Computed values

Pd4NiAuIn6 (space group No. 139)
functional: GGA-PBEsol
formation energy per atom: -0.37 eV atom⁻¹

SrCa2Pt9 (space group No. 166), at the lattice parameters of SrCa2Ni9
functional: WC
density of states within about 0.4 eV of the Fermi energy: 0.427 states/eV per atom

Mg2LuSbO6 (space group No. 146)
functional: HSE
electron effective mass m*: 0.40 m₀

CaAsF (space group No. 63)
functional: HSE12
calculated bandgap energy: 0.00 eV

MnB2 (space group No. 191), at the lattice parameters of NbB2
functional: r²SCAN
incompressibility: 63 GPa
experiment: unstrained MnB2 (P6/mmm): bulk modulus 169.9 GPa (powder, X-ray diffraction in a diamond anvil cell)

Cu6CoNi (space group No. 187)
functional: PBEsol+SOC
density of states within about 0.2 eV of the Fermi energy: 0.577 states/eV per atom
maximum local spin moment: 1.582 μB
magnitude of the largest atomic orbital magnetic moment: 0.067 μB

CoPtNi (space group P3m1), -1.5% biaxial strain in the (11-20) plane
functional: PET-OMat-S (machine-learned potential)
E_strain: 7.198 meV per atom
average of the two in-plane principal stresses (tension taken as positive): -6.079 GPa

CuCNS (space group P63mc), +2.25% shear strain between [0001] and [11-20]
functional: r²SCAN
calculated minimum direct energy gap: 2.705 eV
experiment: CuCNS (rhombohedral beta-CuCNS, R3m): smallest direct gap 3.84 eV (film, UV-vis absorption)

ZrCr6Ge6 (space group No. 191), ε_[0001] = -2.25%, uniaxial
functional: WC
density of states within about 0.4 eV of the Fermi energy: 0.872 states/eV per atom

Co3Ni4 (space group No. 12)
functional: mBEEF
net magnetization: 1.20 Bohr magnetons per atom

Ni4Pt4Cu (space group I4/mmm), -1.5% biaxial strain in the (110) plane
functional: EAM (force field)
volume: 12.3 Å3/atom

Sr6In2O (space group Fm-3m)
functional: HSE12s
calculated bandgap energy: 0.00 eV

Ba2HFBr2 (space group No. 115)
functional: GGA-PBEsol
static εr: 9.1

MgMnCoPt (space group No. 216)
functional: GGA-PBEsol
net magnetization: 1.04 Bohr magnetons per atom

ordered GaTe0.25Se0.25S0.5, two-dimensional crystal
functional: MS2
electron effective mass m*: 0.25 m₀

Mn3Pd3Pt2Ni2 (space group No. 99)
functional: HSE
remark: doubtful: it relaxed to a cell whose proportions differ from the given one's by over 8%
calculated bandgap energy: 0.00 eV